Computed values

When the Ba-Mg-Zn-Al compound Ba<sub>2</sub>MgZnAl [Cm] is calculated with SOGGA, the volume is 30 Å³ per atom.

When Cu<sub>2</sub>MnSbS<sub>4</sub> [I-42m] is calculated with GGA-PBEsol, the volume is 20 Å³ per atom.

We ran GGA-PBEsol on titanium vanadium silicide (Ti<sub>2</sub>VSi<sub>3</sub>) [Amm2] and found that its volume is 14 Å³ per atom.

We ran HSE on the Ti-Mo compound Ti<sub>5</sub>Mo [Cmmm] and found that its volume is 17 Å³ per atom.

We ran PET-OMAD-S (machine-learned potential) on InAl2P3 [P3m1] (at 3 GPa) and found that its volume is 21 Å³ per atom.

When HfCuSn [P63mc] (+2% uniaxial strain along [1-100]) is calculated with MACE-MPA-0 (machine-learned potential), the volume is 19 Å³ per atom.

In the lab, unstrained InAs (F-43m) shows a volume of 27.79 Å³/atom (diffraction). We ran GFN1-xTB (tight binding) on wurtzite indium(III) arsenide [P6<sub>3</sub>mc] (under biaxial strain of -1.5% in the (0001) plane) and found that its volume is 28 Å³ per atom.

We ran r²SCAN on Ti3C [R-3c] and found that its volume is 14 Å³ per atom.

When AlBN2 [R3m] (at 4.5 GPa) is calculated with PET-OMat-S (machine-learned potential), the volume is 8 Å³ per atom.

We ran PET-OMat-S (machine-learned potential) on the Zr-Mo-Au compound Zr<sub>2</sub>MoAu [Fm-3m] (under biaxial strain of +2% in the (001) plane) and found that its volume is 19 Å³ per atom.

We ran MACE-MPA-0+D3(BJ) (machine-learned potential) on LuScGe<sub>2</sub>O<sub>7</sub> [C2] and found that its volume is 13 Å³ per atom.

We ran PBEsol+SOC on lithium titanium sulfide (Li<sub>4</sub>TiS<sub>4</sub>) [I-42m] and found that its volume is 20 Å³ per atom.

We ran r²SCAN on cobalt rhodium arsenide (CoRhAs<sub>2</sub>) [Pmn2<sub>1</sub>] and found that its volume is 14 Å³ per atom.

When YAgSSe [Cmm2] (+1.5% [010] uniaxial strain) is calculated with r2SCAN+D3(BJ)-ATM, the volume is 23 Å³ per atom.

When InGa<sub>2</sub>BSb<sub>4</sub> [Pm] (under biaxial strain of +2% in the (001) plane) is calculated with GGA-PBEsol, the volume is 28 Å³ per atom.

We ran GGA-PBEsol on zinc chromium fluoride (ZnCrF<sub>6</sub>) [R-3] (+1.2% [0001] uniaxial strain) and found that its volume is 12 Å³ per atom.

We ran HSE on Ta5Pt [Cmmm] and found that its volume is 17 Å³ per atom.

Measurements on unstrained AgInSe2 (I-42d) find a volume of 27.27 Å³/atom (diffraction). We ran HSE on chalcopyrite silver indium diselenide (-4.5% [110] uniaxial strain) and found that its volume is 28 Å³ per atom.

Measurements on BaF2 (Fm-3m) find a volume of 19.86 Å³/atom (diffraction). We ran optB88-vdW on cubic barium fluoride (initial symmetry C2/m) and found that its volume is 20 Å³ per atom.

When the La-Mg-Ag compound LaMgAg [I4/mmm] is calculated with rSCAN, the volume is 26 Å³ per atom.

We ran vdW-DF2 on Sc₂SSeTe [No. 11] and found that its volume is 28 Å³ per atom.

We ran rVV10 on MoN<sub>2</sub>F<sub>4</sub> [P-1] and found that its volume is 16 Å³ per atom.

When Si<sub>5</sub>C<sub>3</sub> [I-42m] (+3% [001] uniaxial strain) is calculated with GGA-PBEsol, the volume is 13 Å³ per atom.

We ran GGA-PBEsol on nickel molybdenum oxide (NiMoO<sub>3</sub>) [R-3] and found that its volume is 10 Å³ per atom.